Calculated properties

According to r²SCAN, Cr4NiB4H [Imm2] has a shear modulus G of 166 GPa and an elastic modulus (E) of 405 GPa.
At the r²SCAN linear response level, tetragonal CuSr2O2Br2 [I4/mmm, no. 139] shows an energy width of the spin-wave dispersion from a linear-response (LR) calculation of 469 meV, a θ_CW (linear response) of -275 K, a spin-wave velocity (linear response) of 149.2 km s⁻¹ and a mean-field Néel temperature T_N from linear-response theory of 402 K.
At the GGA-PBE level, rhombohedral RhKS2 [R-3m, no. 166] shows a magnetization M of 0.00 μB per atom.
At the the RPA on formation and cohesion (on PBEsol's orbitals) level, Zr2In [P63/mmc] shows an atomisation energy per atom within the random phase approximation (RPA) of 5.10 eV atom⁻¹.
At the r²SCAN+U level, triclinic Fe8Co3ZnO16 [P1, no. 1] shows a formation energy per atom of -1.62 eV atom⁻¹.
According to r²SCAN+rVV10, orthorhombic ordered ThSe1.5S0.5 [Pmn21, no. 31] has a shear modulus G of 38.5 GPa and an elastic modulus (E) of 102 GPa.
According to GGA-PBE, orthorhombic HgNaSBr [Pmma, no. 51] has an atomic volume of 28.7 A^3/atom.
As measured, Ca3PN (Pm-3m) has a volume of 21.16 Å³/atom (diffraction). At the GGA-PBE level, antiperovskite Ca3PN [Pnma, no. 62] shows an atomic volume of 21.1 A^3/atom.